Formula  Symmetry  System  Theory  Result  measured
tetragonal LaNbO4  I41/a, No. 88  -  PBE  calculated minimum direct band gap 4.223 eV  LaNbO4 (monoclinic fergusonite, C2/c): band gap = 4.35 eV (powder, UV-vis diffuse reflectance)
orthorhombic Ga4PSb3  Amm2, No. 38  neutral H interstitial, pure-element reservoirs, 32-atom supercell  SevenNet-l3i5 (machine-learned potential)  E_form 0.48 eV  -